Task: estimate the PBE0@PBE result for GaN (under uniaxial strain of +2% in the [1-100] direction).
Answer: calculated smallest direct gap 3.730 eV
In experiments on unstrained GaN (wurtzite, P63mc), the band gap is 3.4 eV (optical).

Task: estimate the HSE03 result for tetragonal YNbO4 in P-4m2 (at 6 gigapascals).
Answer: calculated smallest direct gap 3.196 eV
In the lab, YNbO4 (monoclinic fergusonite, C2/c) at ambient pressure shows a band gap of 4.56 eV (powder, 300 K, diffuse reflectance).

Q: What does HSE06@PBE give for monoclinic In2GaAlO6 in Cm (ε_biax = -1% in the (001) plane)?
A: The calculated smallest direct gap is 3.518 eV.

Q: What does HSE06@PBE give for Pb2SSe in R-3m?
A: The calculated smallest direct gap is 0.595 eV.
Experimentally, PbS0.5Se0.5 (alloy, Fm-3m) has a band gap of 0.33 eV (300 K).

Task: estimate the HSE06@PBE result for monoclinic LuTa3O9 in P2_1/m.
Answer: calculated smallest direct gap 5.450 eV

Q: What does HSE06+D3(BJ) give for monoclinic MgCd2HgTe4 in Cm (under uniaxial strain of +2.4% in the [001] direction)?
A: The calculated smallest direct gap is 1.447 eV.

Task: estimate the GW (G0W0@PBE) result for Sc2GaN3 in P-3m1 (-0.5% biaxial strain in the (0001) plane).
Answer: calculated smallest direct gap 2.976 eV

Task: estimate the PBEsol+SOC result for cubic diamond (C).
Answer: calculated smallest direct gap 5.556 eV
Measurements on it find a smallest direct gap of 7.06 eV (extrapolated to 0 K, by spectroscopic ellipsometry, on type IIa diamond, or 7.14 eV by another analysis of the spectra).